{"formula": "InGa3Al2N6", "sg": "No. 8", "xc": "GGA-PBE", "volume [Å³ per atom]": 12.0}
{"formula": "TaNb5N6", "sg": "No. 25", "case": "+1% [100] uniaxial strain", "xc": "GGA-PBE", "lattice constant a [Å]": 2.983, "lattice constant b [Å]": 8.632, "lattice constant c [Å]": 5.098, "density [g/cm³]": 9.229, "mean distance to the nearest neighbour [Å]": 2.227, "shortest distance from Ta to its first shell of neighbours [Å]": 2.219}
{"formula": "FePtNi2", "sg": "F-43m", "xc": "GGA-PBEsol", "remark": "doubtful", "density of states within about 0.2 eV of the Fermi level [states/eV per atom]": 2.477, "mean Fermi velocity [10⁵ m/s]": 1.454}
{"formula": "Al4N3Sb", "sg": "No. 156", "case": "under 2 GPa pressure", "xc": "GGA-PBEsol", "volume [Å³ per atom]": 13.8}
{"formula": "Rb2GeS3", "sg": "C2/m", "case": "+1% biaxial strain in the (100) plane", "xc": "GGA-PBE", "lattice constant a [Å]": 13.78, "lattice constant b [Å]": 7.072, "lattice constant c [Å]": 9.980, "density [g/cm³]": 2.869, "mean distance to the nearest neighbour [Å]": 2.607, "shortest distance from S to its first shell of neighbours [Å]": 2.187}
{"formula": "rhombohedral BaTiO3", "sg": "R3m", "case": "+1.6% uniaxial strain along [0001], other dimensions held", "xc": "r2SCANh", "theoretical smallest direct gap [eV]": 4.051, "experiment": "unstrained BaTiO3 (tetragonal, P4mm): smallest direct gap 3.05 eV (single crystal, 298 K, from k^2 extrapolation, optical absorption edge)"}
{"formula": "Ir3Co5Si8", "sg": "Cm", "xc": "GGA-PBE", "net moment [μB per atom]": 0.03}
{"formula": "Ca2TiSnO6", "sg": "No. 123", "xc": "rigid-ion Morse (force field)", "shear modulus (Hill average) [GPa]": 99.33, "Young's modulus (Hill average) [GPa]": 248.6, "elastic constant C11 [GPa]": 301.8, "elastic constant C12 [GPa]": 96.34, "elastic constant C13 [GPa]": 98.91, "elastic constant C33 [GPa]": 308.7}
{"formula": "ordered WS0.5Se1.5", "case": "2D sheet", "xc": "GGA-PBE", "theoretical band gap [eV]": 0.00}
{"formula": "LiBe2BO3F2", "sg": "No. 155", "xc": "r2SCAN+D3(BJ)", "volume [Å³ per atom]": 8.8}
{"formula": "CdZn3Se2Te2", "sg": "Pm", "xc": "r²SCAN", "volume [Å³ per atom]": 26.9}
{"formula": "FeCo2Te4", "sg": "No. 12", "case": "under 10 GPa pressure", "xc": "GGA-PBEsol", "volume [Å³ per atom]": 18.0}
{"formula": "Ba3HfTi2O9", "sg": "No. 38", "xc": "r²SCAN", "volume [Å³ per atom]": 13.3}
{"formula": "TiWAl2", "sg": "Pmmm", "xc": "GGA-PBEsol", "energy of formation [eV per atom]": -0.22}
{"formula": "SiGe2N4", "sg": "No. 11", "case": "under 12 GPa pressure", "xc": "GLLB-SC", "theoretical smallest direct gap [eV]": 5.446}
{"formula": "Cd2AsF", "sg": "No. 187", "xc": "GGA-PBEsol", "density of states within about 0.2 eV of the Fermi level [states/eV per atom]": 0.131}
{"formula": "ordered BaHf0.5Zr0.25Ti0.25O3", "sg": "No. 107", "case": "-1% [100] uniaxial strain", "xc": "GGA-PBE", "lattice constant c [Å]": 8.376, "density [g/cm³]": 7.115, "mean distance to the nearest neighbour [Å]": 2.213, "shortest distance from Ti to its first shell of neighbours [Å]": 1.915, "longest distance from Ti to its first shell of neighbours [Å]": 2.149, "mean transverse strain [%]": 0.263}
{"formula": "cubic perovskite CaSnO3", "sg": "Pm-3m", "xc": "LDA", "shear modulus (Hill average) [GPa]": 93.57, "Young's modulus (Hill average) [GPa]": 238.8, "elastic constant C11 [GPa]": 349.1, "elastic constant C12 [GPa]": 91.89, "elastic constant C44 [GPa]": 75.48, "experiment": "CaSnO3 (Pnma): shear modulus 89.3 GPa (powder, ultrasonic interferometry)"}
{"formula": "TiMoAlC", "sg": "P-6m2", "xc": "GGA-PBE", "theoretical band gap [eV]": 0.00}
{"formula": "Sn3GeSi3", "sg": "No. 8", "case": "+0.75% shear deformation between [001] and [010]", "xc": "PET-OMAD-S (machine-learned potential)", "energy relative to the unstrained cell [meV/atom]": 0.137, "shear stress [GPa]": 0.223}
{"formula": "BaHgGeSe4", "sg": "Ama2", "xc": "r²SCAN", "hole mass (harmonic mean over directions) [m_e]": 0.776}
{"formula": "TiCu", "sg": "P-6m2", "xc": "EAM (force field)", "remark": "doubtful: it relaxed to a cell whose proportions differ from the given one's by over 8%", "lowest optical phonon at the zone centre (negative if imaginary) [cm⁻¹]": 116.9}
{"formula": "ordered Si0.0625Ge0.9375", "sg": "No. 156", "case": "under biaxial strain of +2% in the (0001) plane", "xc": "SevenNet-l3i5 (machine-learned potential)", "volume [Å³ per atom]": 24.2}
{"formula": "ordered Sn0.125Si0.875", "sg": "No. 8", "xc": "GGA-PBEsol", "volume [Å³ per atom]": 21.6}